When tetragonal Si3Ni2 [No. 139] is calculated with DFT-r2SCAN (remark: without LO-TO splitting), the top optical phonon is 482 cm⁻¹.

When tetragonal Au3CuAg4P4 [No. 121] is calculated with DFT-r2SCAN (remark: without LO-TO splitting), the top optical phonon is 309 cm⁻¹.

We ran DFT-HSE06 on orthorhombic Ag2GeS2Te [No. 36] (remark: without LO-TO splitting) and found that its top optical phonon is 406 cm⁻¹.

When tetragonal AgNi5 [No. 123] (in the unit cell of Ni5Cu) is calculated with MACE-MPA-0 (machine-learned potential) (remark: without LO-TO splitting), the top optical phonon is 305 cm⁻¹.

We ran DFT-r2SCAN on monoclinic Y2ZnCu2Se5 [No. 8] (in the unit cell of Cu2ZnIn2Se5) (remark: without LO-TO splitting) and found that its top optical phonon is 261 cm⁻¹.

We ran DFT-HSE06 on rhombohedral In2ScRbCl6 [No. 146] (remark: without LO-TO splitting) and found that its top optical phonon is 274 cm⁻¹.

We ran PET-OMAD-S (machine-learned potential) on cubic CdCu2Mg [No. 225] (remark: without LO-TO splitting) and found that its top optical phonon is 250 cm⁻¹.

We ran PET-MAD-S 1.6 (machine-learned potential) on orthorhombic Ni4ZrHfB4 [No. 65] (strained +1.2% in shear between [001] and [010]) (remark: without LO-TO splitting) and found that its top optical phonon is 547 cm⁻¹.

We ran DFT-r2SCAN on rhombohedral Ga5N3As2 [No. 160] (remark: without LO-TO splitting) and found that its top optical phonon is 644 cm⁻¹.

When α-rhombohedral B (+2.4% equibiaxial strain in (0001), other strain components zero) is calculated with DFT-r2SCAN (remark: without LO-TO splitting), the top optical phonon is 1154 cm⁻¹.

We ran DFT-r2SCAN on trigonal HfSnGe2 [No. 156] (remark: without LO-TO splitting) and found that its top optical phonon is 235 cm⁻¹.

We ran MACE-MPA-0 (machine-learned potential) on PdNi2InSb [P3m1] (at 7.5 GPa) (remark: without LO-TO splitting) and found that its top optical phonon is 271 cm⁻¹.

When orthorhombic Cd3MgSeTe3 [No. 25] (ε_[010] = +2%, uniaxial) is calculated with DFT-r2SCAN (remark: without LO-TO splitting), the top optical phonon is 260 cm⁻¹.

We ran DFT-r2SCAN on AlB2-type YSi2 (remark: without LO-TO splitting) and found that its top optical phonon is 404 cm⁻¹.

When orthorhombic PbSiO4 [No. 17] is calculated with DFT-PBEsol (remark: without LO-TO splitting), the top optical phonon is 1021 cm⁻¹.

When KNaBa2Br6 [R3] (+1.5% biaxial strain in the (0001) plane) is calculated with DFT-r2SCAN (remark: without LO-TO splitting), the top optical phonon is 130 cm⁻¹.

When tetragonal Sn2Ru [No. 140] ((100) in-plane biaxial strain of -0.8%) is calculated with DFT-HSE06 (remark: without LO-TO splitting), the top optical phonon is 246 cm⁻¹.

We ran BEEF-vdW on rhombohedral Tl2MgSe4 [No. 166] (remark: doubtful: the pseudopotential, basis or grid may have caused an error; without LO-TO splitting) and found that its top optical phonon is 211 cm⁻¹.

When tetragonal GaB2N2P [No. 119] is calculated with PBEsol+D3 (remark: without LO-TO splitting), the top optical phonon is 933 cm⁻¹.

We ran DFT-HSE06 on cubic ZnAuZrMg [No. 216] (remark: without LO-TO splitting) and found that its top optical phonon is 245 cm⁻¹.

We ran DFT-r2SCAN on Cd4SSe2Te [Amm2] (remark: without LO-TO splitting) and found that its top optical phonon is 248 cm⁻¹.

We ran DFT-PBEsol on VO [P4/nmm] (remark: without LO-TO splitting) and found that its top optical phonon is 488 cm⁻¹.

We ran PET-MAD-S 1.6 (machine-learned potential) on AgCuZnSiSe4 [I-4] (+1% biaxial strain in the (100) plane) (remark: without LO-TO splitting) and found that its top optical phonon is 391 cm⁻¹.

When MgCuP [F-43m] is calculated with MACE-MPA-0+D3(BJ) (machine-learned potential) (remark: without LO-TO splitting), the top optical phonon is 350 cm⁻¹.

We ran DFT-r2SCAN on tetragonal Al2Pt3Mo [No. 123] (in the unit cell of MoRh3Al2) (remark: without LO-TO splitting) and found that its top optical phonon is 380 cm⁻¹.

We ran DFT-r2SCAN on wurtzite AlN [No. 186] ((10-10) in-plane biaxial strain of -1.2%) (remark: without LO-TO splitting) and found that its top optical phonon is 758 cm⁻¹. In the lab, AlN (F-43m) shows a highest zone-centre phonon of 646 cm⁻¹ (film, infrared spectroscopic ellipsometry).

When tetragonal Ga6ZnIn [No. 123] is calculated with DFT-PBEsol (remark: without LO-TO splitting), the top optical phonon is 158 cm⁻¹.

When orthorhombic MoVSi2 [No. 25] is calculated with PET-MAD-S 1.6 (machine-learned potential) (remark: doubtful: it relaxed to a cell whose proportions differ from the given one's by over 8%; without LO-TO splitting), the top optical phonon is 418 cm⁻¹.

We ran MACE-MPA-0+D3(BJ) (machine-learned potential) on Cs2Cu2SSe [Amm2] (remark: without LO-TO splitting) and found that its top optical phonon is 394 cm⁻¹.

We ran HSE12 on C15 Cr2Ti (remark: without LO-TO splitting) and found that its top optical phonon is 409 cm⁻¹.

We ran DFT-r2SCAN on triclinic Sn2Cu4Se3STe2 [No. 1] (remark: without LO-TO splitting) and found that its top optical phonon is 309 cm⁻¹.

When monoclinic Pb6S5Se [No. 12] is calculated with PET-MAD-S 1.6 (machine-learned potential) (remark: without LO-TO splitting), the top optical phonon is 223 cm⁻¹.